Simulation summary

Q: What does r²SCAN+rVV10 give for iPrOH adsorbed on chlorinated rutile TiO2(110), with 2.6 terminal Cl and 2.6 bridging Cl per nm² (coverage 0.87 per nm², intact)?
A: The shortest bond from adsorbate O to surface Ti is 2.08 Å, the shortest hydrogen bond (O-H···Cl, from the adsorbate's H to the acceptor) is 2.06 Å, the largest change in C-O bond length on adsorption is 0.042 Å, the largest change in O-H bond length on adsorption is 0.026 Å and the largest change in C-C bond length on adsorption is -0.012 Å.

Q: What does detailed balance with unit sticking on optB88-vdW//rev-vdW-DF2 give for Rh(CH2CHCHCH2)Cp adsorbed on Rh(100) (remark: the same calculation in rev-vdW-DF2 missed its lab check on binding energies; an adsorbate's ring lies on the surface, and has nearly left its metal)?
A: The log10 of the desorption rate constant in s⁻¹ (200 °C) is -23.6, the log10 of the desorption rate constant in s⁻¹ (300 °C) is -16.3 and the log10 of the desorption rate constant in s⁻¹ (400 °C) is -11.2.

Q: What does r²SCAN+rVV10 give for the reaction SiHCl2* → SiHCl* + Cl* (decomposition of an adsorbed fragment; the group's Cl moves to a surface Ge atom that is bonded to its site, and its Si atom bonds to a surface Ge atom that is bonded to its site) at neighbouring atoms of two dimers in one row (Ge-SiHCl2 and Ge-H) on clean Ge(001)-(2×1) apart from the reaction site (periodic surface cell, 2.56 nm²) (remark: not checked against measurements; the reference surface relaxed to a lower form)?
A: The reaction energy (to the product, at the best site found) is 0.11 eV.

Q: What does rev-vdW-DF2 give for an ordered monolayer of the carboxylic acid C13H23F3O2 (R-COOH → RCOO* + H*, R = 12,12,12-trifluorododecyl, H* on a surface anion) on bare GaN(101̄0) surface (2.43 molecules per square nanometre, with 2 in the computational cell) (remark: this kind of calculation missed its lab check; such tilts were far too large)?
A: The mean tilt of the tails from the surface normal is 65 degrees.

Q: What does HSE06 give for a normal As-As bond with an extra O atom near the Al₂O₃/GaAs(001) interface with As termination (1.0 Å into the GaAs from its upper (001) interface with Al₂O₃, arsenic-terminated (interface 1)) (remark: one site in one model; the passivant doesn't stay bonded at the defect; the defect moves or rebonds away from this site; this method missed its lab check)?
A: The isotropic As-75 hyperfine coupling of the atom with the most spin (charge state -1) is 122.3 MHz.

Task: estimate the ωB97X-D3(BJ) result for gaseous NbCl5(NCMe) (name: (acetonitrile)pentachloroniobium).
Answer: Hirshfeld charge on the Nb atom 0.72 e, least positive Hirshfeld charge on one Cl atom -0.20 e, most positive Hirshfeld charge on one Cl atom -0.13 e and Hirshfeld charge on the acetonitrile ligand 0.22 e

Q: What does r²SCAN on PBEsol geometries give for randomly distributed Co_Si substitutional defects in CoSi₂ in Fm3̄m (4% of Si sites or 2.9 defects per 100 total sites, initial magnetic moments parallel) (remark: this functional tends to overestimate metals' moments)?
A: The density of states at the Fermi level is 0.35 states/(eV atom).

Task: estimate the r²SCAN result for a Si dangling bond (back-bonded to two Ge and one O) near the HfO₂/SiO₂/Si₀.₇₅Ge₀.₂₅(001) interface with Si₀.₇₅Ge₀.₂₅ strained to Si (0.4 Å into the Si0.75Ge0.25 from interface 4, the lower (001) face of Si0.75Ge0.25 against SiO2, total charge 0, reaction: Si-H + H2S → Si-SH + H2) (remark: one path at one site in one model; not checked against measurements).
Answer: forward barrier 1.53 eV

Task: estimate the HSE06 on r²SCAN+rVV10 geometries result for polar o-HfO₂ with 6.25% of the cations replaced by Gd and 1.56% of the O sites left vacant as compensation (biaxially strained (0%) (111) film, single Hf₃₀Gd₂O₆₃ SQS, coherent polarization reversal through the tetragonal structure) (remark: the tetragonal structure is distorted; 4f levels left out).
Answer: calculated band gap (at the transition state) 5.84 eV

Task: estimate the rev-vdW-DF2 result for an ordered monolayer of the phosphonic acid C11H25O3P (R-PO(OH)2 → RPO3H* + ½ H2, R = undecyl) on (111) face of bare silver (3.47 molecules per square nanometre, with 1 in the computational cell) (remark: this kind of calculation missed its lab check; such tilts were far too large).
Answer: tilt of the tails from the surface normal 52 degrees

Task: estimate the PBEsol ΔSCF on r²SCAN+rVV10 geometries result for a C atom (in C2H6N; bonded to 3 H and N; C-N 1.45 Å) of the adsorbed product of the step Hf(NMe2)3* → Hf(NMe2)2* + NMe2* (earlier: Hf(NMe2)4 dissociates at its bond to NMe2) on bare TiN(100) surface (θ = 0.86 nm⁻²) (remark: not checked against measurements; the program warned about the relaxation's electronic state; the product may have lower forms; the hole is probably overscreened in this small cell).
Answer: core-level C 1s binding-energy shift (relative to C bonded to 3 H and N in gaseous Hf(NMe2)4, a mean over 8 such atoms, after adding the adsorbate-free surface's work function) -2.76 eV

Q: What does GGA-PBEsol give for Sc₃OsC₄ in Immm (remark: the lattice has imaginary phonons at 295 K in one or more functionals)?
A: The lattice constant a is 3.3064 Å, the lattice constant b is 4.4512 Å and the lattice constant c is 12.2589 Å.
When it is measured, a = 3.327, b = 4.479, c = 12.357 Å (293 K, diffraction, on the paper's own axes).

Task: estimate the GGA-PBEsol result for Ti at the coincidence interface of Ir(111) with N-terminated wurtzite AlN(000-1) (one solute atom per 0.77 nm², matched at 4:3 surface cells, rotated by 30°, AlN strained by 1% and 1%) (remark: the same calculation in r2SCAN missed its lab check; an idealized interface, with no sites tried inside the AlN; the fracture surfaces are metastable).
Answer: Rice-Wang change in the work of separation per solute atom (negative if embrittling) (solute on the Ir fracture surface) -1.45 eV

Q: What does r²SCAN ΔSCF on r²SCAN+rVV10 geometries give for an N atom (in C6H14N; bonded to 2 C, and to 2 Mo of the surface) of the adsorbed product of the step SiH3(NiPr2) → SiH3* + NiPr2* on 0.5 ML O(3-fold hollow)/Mo(110)-(2×1) (θ = 0.89 nm⁻²) (remark: not checked against measurements; the product may have lower forms)?
A: The core-level N 1s binding-energy shift (relative to N bonded to 2 C and Si in gaseous SiH3(NiPr2), after adding the adsorbate-free surface's work function) is -0.82 eV, the initial-state part of the N 1s shift (relative to N bonded to 2 C and Si in gaseous SiH3(NiPr2), after adding the adsorbate-free surface's work function) is 2.14 eV and the final-state (screening) part of the N 1s shift (relative to N bonded to 2 C and Si in gaseous SiH3(NiPr2), after adding the adsorbate-free surface's work function) is -2.96 eV.

Q: What does r²SCAN give for a Ga atom (bonded to 4 O; 3.41 Å from the defect) at an O vacancy (charge 0; the missing O was bonded to 3 Ga; nearest metals Ga at 1.4 Å, Ga at 1.5 Å, Ga at 2.8 Å, Ga at 3.2 Å and Ga at 3.3 Å) in Ga₂O₃ with an amorphous structure (remark: not checked against measurements; a learned potential made the glass; with the core hole its sign may differ)?
A: The initial-state Ga 1s binding-energy shift (relative to its element's mean in the defect-free film) is -0.08 eV and the initial-state Ga 1s binding-energy shift (relative to the same atom without the defect) is 0.21 eV.

Task: estimate the rev-vdW-DF2//r²SCAN+rVV10 result for the etch step (*C)3Si• + CH3F(g) → (*C)3SiF + CH3(g) (the dangling bond taking F from CH3F) on H-terminated 4H-SiC(0001) (one H per surface Si atom) (supercell cross-section 0.98 nm²) (remark: not checked against measurements; on the hexagonally stacked one of this polytype's two terraces).
Answer: adsorption energy before reaction (negative if bound) -0.13 eV, reaction energy (from the separated reactants to the separated products) -1.51 eV, reaction energy (from the separated reactants to the adsorbed products, before desorption) -1.63 eV and desorption energy of the gaseous product 0.12 eV

Task: estimate the r²SCAN result for an O atom (bonded to 3 In and 1 Ga; 3.08 Å from the defect) at two interstitial H from a split H2 (charge 0; as one H on metal and a hydroxyl; the metals nearest to either H are In at 1.7 Å, Zn at 2.5 Å, Ga at 2.6 Å, In at 2.6 Å and Ga at 3.0 Å) in amorphous In-Ga-Zn oxide (In:Ga:Zn = 2:1:1) (remark: such values missed their lab check; a learned potential made the glass; the structure isn't a minimum in HSE06; the sign means little, as η is near 1).
Answer: quadrupole coupling C_Q of ¹⁷O -1.92 MHz and field-gradient asymmetry η 0.99

Q: What does r²SCAN+rVV10 give for a rearranged form of hydroxylated tetragonal SrTiO3(001), SrO-ended, with OH that bridge two Sr and lattice OH, after replacing 5.0 OH per nm² by F (1.21 nm² cell)?
A: The number of broken back bonds in the cell is 0.

Q: What does TASK on r²SCAN geometries give for Cu-doped ZnTe (F-43m, 5.6×10²⁰ cm⁻³, 3.12% of Zn sites substituted) (ordered doping with neutral centers, lattice parameters constrained to undoped r2SCAN+rVV10 values, excluding spin-orbit coupling) (remark: not checked against measurements)?
A: The dopant scattering potential for holes (rms matrix element times cell volume, between states 0.52 Å⁻¹ apart and 0.21 eV from the band edge) is 130 eV Å³.

Task: estimate the HSE06 on r²SCAN geometries result for a Ga atom (bonded to 4 O; 3.49 Å from the defect) at an O vacancy holding one H (charge -1; as H on metal; the missing O was bonded to 2 In and 2 Ga; nearest metals Ga at 1.8 Å, In at 2.4 Å, Ga at 2.5 Å, In at 3.1 Å and In at 3.3 Å) in amorphous In-Ga-Zn oxide (In:Ga:Zn = 2:3:1) (remark: such values missed their lab check; a learned potential made the glass; it may ionize in a larger cell; metals trap two of the electrons, and in HSE06 such forms are almost never as stable as charge +1).
Answer: quadrupole coupling C_Q of ⁷¹Ga 13.5 MHz

Task: estimate the r²SCAN result for the C_{Al}–C_{Al} pair in sapphire (Al₂O₃) (charge -2, Ci symmetry, local vibrational mode: the 5th highest of 5) (remark: its lab check passed, but had no case like this).
Answer: harmonic wavenumber 1019 cm-1 and harmonic wavenumber (¹³C in place of ¹²C at both of the defect's C) 1008 cm-1

Q: What does HSE06 give for F_Te defect in a free-standing GaTe monolayer (remark: not checked against measurements)?
A: The formation energy when neutral (from F2 gas and solid Te) is -1.09 eV.

Q: What does HSE06 ΔSCF give for a Si atom (bonded to 4 C at 1.88 to 1.90 Å; 4.2 Å from the defect's centre; 6.8 Å into the 4H-SiC from the other interface) at interstitial H (charge +1; 7.3 Å into the 4H-SiC from the interface) in a stack of nitrided SiO₂/4H-SiC(112̄0) (remark: atoms' shifts narrowly missed their lab check; one small model of the interface; the frozen core made Si's shifts 12% too large in test molecules)?
A: The core-level Si 2p binding-energy shift (relative to the mean line inside the 4H-SiC without the defect) is 0.41 eV.

Q: What does DD-PBE0 on HSE06 geometries give for the Al_{La}–V_{O} pair in A-type La₂O₃ (charge -1, spin 1/2, on the O site with 4 La at a mean 2.39 Å, about Cs symmetry, nucleus: La with 7 O at 2.36 to 2.77 Å, 4.01 Å from the atom with the most spin, mean of 2 alike) (remark: hardly checked against measurements for such a metal; the orbital term is left out, and may be large; the isotropic part lacks core polarization)?
A: The isotropic ¹³⁹La hyperfine coupling a is 7.74 MHz and the axial ¹³⁹La hyperfine coupling b (A∥ = a + 2b) is 0.25 MHz.